Computed values

With PBE0, we obtain for CuPt-ordered InP0.5As0.5 in R3m, #160 a calculated maximum bandgap in the neighbourhood of the Fermi energy of 1.748 eV and a calculated E_LUMO − E_HOMO of 1.748 eV.
With DFT (PBEsol), we obtain for a neutral Al vacancy (site 1 of 3) in monoclinic ordered Al0.75Ga0.25P in Cm, #8 (32-atom simulation cell) (remark: doubtful: the moment doesn't fit the electron count, so bands are partly filled on this k-mesh) a calculated maximum bandgap in the neighbourhood of the Fermi energy of 1.027 eV and a calculated E_LUMO − E_HOMO of 0.000 eV.
In experiments on undoped CuBiSCl2 (Cmcm), the band gap is 1.44 eV (polycrystal, optical transmission). With DFT-LDA, we obtain for Zr substituting for Bi in CuBiSCl2 in Cmcm (16.7% Zr) (remark: doubtful: the moment doesn't fit the electron count, so bands are partly filled on this k-mesh) a calculated maximum bandgap in the neighbourhood of the Fermi energy of 0.511 eV and a calculated E_LUMO − E_HOMO of 0.000 eV.
Experiment gives undoped Cu2S (phase not stated) a band gap of 1.2 eV. Calculations on substitutional P on the S site in tetragonal chalcocite (Cu2S) (6.25% P-doped) with r2SCAN meta-GGA yield a calculated maximum bandgap in the neighbourhood of the Fermi energy of 0.786 eV and a calculated E_LUMO − E_HOMO of 0.000 eV.
With HSE06@PBE, we obtain for tetragonal ordered ZnTe0.5Se0.25S0.25 in P-42m, #111 a calculated maximum bandgap in the neighbourhood of the Fermi energy of 1.856 eV and a calculated E_LUMO − E_HOMO of 1.856 eV.
Experiment gives LiO (P63/mmc) an optical gap of 3.0 eV (powder, 295 K, UV/Vis diffuse reflectance). Calculations on hexagonal LiO in P-62m, #189 with r2SCAN0 yield a calculated maximum bandgap in the neighbourhood of the Fermi energy of 5.394 eV and a calculated E_LUMO − E_HOMO of 5.394 eV.
Calculations on substitutional B on the Si site (site 2 of 3) in monoclinic ordered Sn0.125Si0.375Ge0.5 in Cm, #8 (8.33% B-doped) with r2SCAN meta-GGA yield a calculated maximum bandgap in the neighbourhood of the Fermi energy of 0.282 eV and a calculated E_LUMO − E_HOMO of 0.000 eV.
With DFT (PBE), we obtain for a neutral Nb vacancy in TaNbO5 in C2/m (28-atom cell) a calculated maximum bandgap in the neighbourhood of the Fermi energy of 1.212 eV and a calculated E_LUMO − E_HOMO of 1.080 eV.
Calculations on monoclinic ordered Cd0.5Zn0.5S0.75Se0.25 in Pm, #6 with HSE06@PBE yield a calculated maximum bandgap in the neighbourhood of the Fermi energy of 2.199 eV and a calculated E_LUMO − E_HOMO of 2.199 eV.
Calculations on a neutral Si vacancy (site 2 of 4) in triclinic TiSiC2 in P1, #1 (48-atom simulation cell) with HSE06 hybrid DFT (remark: doubtful: the moment doesn't fit the electron count, so bands are partly filled on this k-mesh) yield a calculated maximum bandgap in the neighbourhood of the Fermi energy of 0.296 eV, a calculated E_LUMO − E_HOMO of 0.000 eV, a net magnetic moment of the simulation cell (spin only) of 1 Bohr magnetons and a maximum atom-resolved spin moment of 0.387 Bohr magnetons.
Calculations on substitutional Sb on the Si site in monoclinic ScYSi2O7 in C2, #5 (1 in every 6 substituted) with PBE0 (remark: doubtful) yield a calculated maximum bandgap in the neighbourhood of the Fermi energy of 2.733 eV.
In the lab, Al0.5Ga1.5O3 (alloy, monoclinic beta, C2/m) shows a band gap of 5.15 eV (film, XPS energy loss onset). Calculations on Si substituting for Ga (site 3 of 3) in Ga3AlO6 in Cm (1 in 9) with r2SCAN meta-GGA yield a calculated maximum bandgap in the neighbourhood of the Fermi energy of 3.316 eV and a calculated E_LUMO − E_HOMO of 0.000 eV.
Calculations on trigonal Zn5CdS3Se3 in P3m1, #156 with HSE06@PBE yield a calculated maximum bandgap in the neighbourhood of the Fermi energy of 1.712 eV and a calculated E_LUMO − E_HOMO of 1.712 eV.
With PBE0, we obtain for tetragonal ordered Cd0.5Hg0.5I2 in P-4m2, #115 a calculated maximum bandgap in the neighbourhood of the Fermi energy of 3.208 eV and a calculated E_LUMO − E_HOMO of 3.208 eV.
With DFT-LDA, we obtain for trigonal Al2InSb3 in P3m1, #156 a calculated maximum bandgap in the neighbourhood of the Fermi energy of 0.724 eV and a calculated E_LUMO − E_HOMO of 0.724 eV.
Calculations on S substituting for N in γ-Ge3N4 in Fd-3m (1 in 16) with DFT (PBE) yield a calculated maximum bandgap in the neighbourhood of the Fermi energy of 0.529 eV and a calculated E_LUMO − E_HOMO of 0.000 eV.
Calculations on a neutral Hg vacancy in rhombohedral ordered Hg0.5Zn0.5S in R3m, #160 (28-atom simulation cell) with HSE06 hybrid DFT (remark: doubtful: the moment doesn't fit the electron count, so bands are partly filled on this k-mesh) yield a calculated maximum bandgap in the neighbourhood of the Fermi energy of 1.421 eV, a calculated E_LUMO − E_HOMO of 0.000 eV, a net magnetic moment of the simulation cell (spin only) of 0.750 Bohr magnetons and a maximum atom-resolved spin moment of 0.130 Bohr magnetons.
With PBE+D3, we obtain for trigonal AlGa4InN6 in P3m1, #156 a calculated maximum bandgap in the neighbourhood of the Fermi energy of 1.000 eV and a calculated E_LUMO − E_HOMO of 1.000 eV.
With PBE0@PBE, we obtain for tetragonal ordered Y2Mg0.5Zn0.5Se4 in I-4m2, #119 a calculated maximum bandgap in the neighbourhood of the Fermi energy of 2.287 eV and a calculated E_LUMO − E_HOMO of 2.287 eV.
In the lab, unstrained GaAs (phase not stated) shows a band gap of 1.43 eV (E0 gap). With HSE06 hybrid DFT, we obtain for orthorhombic GaAs in Cmc2_1, #36 ((10-10) biaxial strain, ε_∥ = +1%) a calculated maximum bandgap in the neighbourhood of the Fermi energy of 1.190 eV and a calculated E_LUMO − E_HOMO of 1.190 eV.
With DFT (PBE), we obtain for a neutral Cu-on-In antisite in 3R-InCuO2 ((0001)-oriented, in-plane biaxial strain of -2%, supercell size 28 atoms) a calculated maximum bandgap in the neighbourhood of the Fermi energy of 0.204 eV and a calculated E_LUMO − E_HOMO of 0.204 eV.
Calculations on a neutral O vacancy (site 2 of 8) in triclinic ordered Si0.75Ge0.25O2 in P1, #1 (24-atom simulation cell) with PBEsol+D3(BJ) yield a calculated maximum bandgap in the neighbourhood of the Fermi energy of 4.191 eV and a calculated E_LUMO − E_HOMO of 4.191 eV.
Calculations on substitutional Cu on the Be site in trigonal ZnBeO2 in P3m1, #156 (1 in every 9 substituted) with PBE+D3(BJ) yield a calculated maximum bandgap in the neighbourhood of the Fermi energy of 1.509 eV and a calculated E_LUMO − E_HOMO of 0.183 eV.
Calculations on substitutional Al on the Hg site (next to 1 S and 3 Se) in trigonal Zn2HgS2Se in P3m1, #156 (16.7% Al-doped) with PBEsol0 yield a calculated maximum bandgap in the neighbourhood of the Fermi energy of 0.416 eV and a calculated E_LUMO − E_HOMO of 0.000 eV.
In the lab, undoped AlF3 (R-3c) shows a band gap of 11.0 eV (approximate value). Calculations on a neutral F vacancy (site 1 of 4) in AlF3 in Cmcm (24-atom cell) with HSE06@PBE yield a calculated maximum bandgap in the neighbourhood of the Fermi energy of 6.201 eV, a calculated E_LUMO − E_HOMO of 2.209 eV, a net magnetic moment of the simulation cell (spin only) of 1 Bohr magnetons and a maximum atom-resolved spin moment of 0.097 Bohr magnetons.
Experiment gives W0.5Mo0.5Se2 (monolayer, P63/mmc) an optical gap of 1.65 eV (monolayer, 12 K, photoluminescence). With DFT-LDA, we obtain for substitutional Bi on the Mo site in hexagonal ordered W0.5Mo0.5Se2 in P-6m2, #187 ((0001)-oriented, in-plane biaxial strain of +2.4%, 1 of 4 sites doped) a calculated maximum bandgap in the neighbourhood of the Fermi energy of 0.357 eV and a calculated E_LUMO − E_HOMO of 0.000 eV.
Calculations on a neutral Ge vacancy (4-fold site) in Ge4N4OS in Cm (30-atom cell) with DFT-LDA yield a calculated maximum bandgap in the neighbourhood of the Fermi energy of 2.041 eV and a calculated E_LUMO − E_HOMO of 0.079 eV.
Calculations on substitutional F on the O site (next to 5 La, 2 O and 1 Sc) in orthorhombic ScLa3O6 in Amm2, #38 (16.7% F-doped) with r2SCAN meta-GGA yield a calculated maximum bandgap in the neighbourhood of the Fermi energy of 3.363 eV and a calculated E_LUMO − E_HOMO of 0.000 eV.
Calculations on substitutional Hf on the La site in tetragonal Ti2LaKO6 in P4/mmm, #123 (1 in every 4 substituted) with WC yield a calculated maximum bandgap in the neighbourhood of the Fermi energy of 1.909 eV and a calculated E_LUMO − E_HOMO of 0.000 eV.
Calculations on I substituting for Se (site 1 of 3) in a sheet of HfSSe (1 in 9) with DFT (PBE) yield a calculated maximum bandgap in the neighbourhood of the Fermi energy of 0.729 eV and a calculated E_LUMO − E_HOMO of 0.000 eV.
With HSE06@PBE, we obtain for Cd2Zn3S4Se in Cm a calculated maximum bandgap in the neighbourhood of the Fermi energy of 2.159 eV and a calculated E_LUMO − E_HOMO of 2.159 eV.
Calculations on monoclinic ordered In0.5GaAl0.5O3 in Cm, #8 with PBE0@PBE yield a calculated maximum bandgap in the neighbourhood of the Fermi energy of 4.255 eV and a calculated E_LUMO − E_HOMO of 4.255 eV.